1. hexagonal RuCu (space group P-6m2): rSCAN volume 12.8 Å³/atom
2. cubic LiCuAl2 (space group Fm-3m): r2SCAN meta-GGA volume 13.5 Å³/atom
3. orthorhombic BaY2CuO5 (space group Immm): GGA-PBE volume 14.2 Å³/atom; vs measured: BaY2CuO5 (Pnma): volume = 13.64 Å³/atom (293 K, diffraction)
4. MgInAlO4 (space group Imma), -0.75% biaxial strain in the (001) plane: GGA-PBEsol volume 11.1 Å³/atom